First-principles data

HfSnO4 in I41md, (110) surface, 9.6 Å film / HSE06@PBE / calculated E$_g$ (direct): 4.119 eV
wurtzite aluminium antimonide, (10$\bar{1}$0)-oriented surface, thickness t = 3.8 Å / DFT-PBE / calculated E$_g$ (direct): 2.043 eV [experiment: bulk AlSb (F-43m): smallest direct gap = 2.22 eV (300 K)]
orthorhombic MgSiN2 in Pna21, (100) surface, 10.6 Å film / DFT-PBE / calculated E$_g$ (direct): 2.251 eV [experiment: MgSiN2 (Pna21): smallest direct gap = 6.35 eV (film, optical transmittance)]
(11$\bar{2}$0)-oriented AgClLi$_3$P surface in R3m, 3.5 Å thick film / HSE06@PBE / calculated E$_g$ (direct): 2.302 eV
gallium(III) phosphide, (110)-oriented surface, thickness t = 7.8 Å / DFT-r2SCAN / calculated E$_g$ (direct): 2.155 eV [experiment: bulk GaP (zincblende, F-43m): smallest direct gap = 2.8 eV (Γ15v to Γ1c)]
In$_3$As$_2$Sb in Imm2, no. 44, (100)-oriented surface, thickness t = 8.9 Å / DFT-PBE / calculated E$_g$ (direct): 0.752 eV
Cd$_2$PI in P3m1, no. 156 / HSE06@PBE / calculated E$_g$ (direct): 0.854 eV
ordered In$_{0.4}$Ga$_{0.2}$Al$_{0.4}$As in R3m, no. 160, (11$\bar{2}$0)-oriented surface, thickness t = 6.2 Å / AM05 / calculated E$_g$ (direct): 0.514 eV
B$_3$NP$_2$ in Imm2, no. 44, (100)-oriented surface, thickness t = 7.5 Å / vdW-DF-cx / calculated E$_g$ (direct): 1.197 eV
SrZn2Sb2 in P-3m1, (10-11) surface, 10.4 Å film / r²SCAN+D4 / calculated E$_g$ (direct): 0.792 eV [experiment: bulk SrZn2Sb2 (P-3m1): band gap = 0.27 eV (polycrystal, thermal gap from the Seebeck maximum)]
ordered Ba$_{0.5}$Sr$_{0.5}$ZrO$_3$ in I$\bar{4}$2m, no. 121 / DFT-PBEsol / calculated E$_g$ (direct): 3.554 eV
BP in P63/mmc, sheet, 2 layers / DFT-HSE06 / calculated E$_g$ (direct): 0.835 eV [experiment: BP (F-43m): smallest direct gap = 4.25 eV (film, photo- and electroreflectance)]